Calculated properties

At the rigid-ion Morse (force field) level, GeSi2O6 [#21] (-1.6% [100] uniaxial strain) shows an E_strain of 1.428 meV/atom and an applied uniaxial stress (σ > 0 for tension) of -1.903 GPa.
According to PBEsol, Al5GaN6 [#157] (-4.5% strain along [0001], no Poisson relaxation) has an average nearest-neighbour interatomic distance of 1.870 Å, a minimum first-shell distance around Al of 1.862 Å and a maximum distance from Al to its first-shell neighbors of 1.874 Å.
According to SevenNet-0 (machine-learned potential), CaCuP [#194] (-1% isotropic strain within the (0001) plane) has an E_strain of 2.198 meV/atom and an average in-plane stress (σxx + σyy)/2 (tensile > 0) of -1.928 GPa.
At the PBEsol level, 24R-SiC shows a conduction-band effective mass of 0.45 mₑ. In the lab, SiC (alpha, wurtzite, P63mc) shows an electron mass of 0.6 m_e (300 K).
According to PBEsol, TiNbNO3 [#4] has an elastic Debye temperature θD of 685.8 K.
According to PBE+D3(BJ), Al2TeSe [#160] has a harmonic mean of the directional hole effective masses of 0.330 mₑ.
At the PET-OMAD-S (machine-learned potential) level, GeSi9 [#160] shows a formation enthalpy of 0.00 eV/atom.
At the HSE06@PBE level, LiNbO3 [#12] (+1.6% [010] uniaxial strain) shows a computed Eg of 5.60 eV. As measured, unstrained LiNbO3 (R3c) has a band gap of 3.76 eV (powder, diffuse reflectance).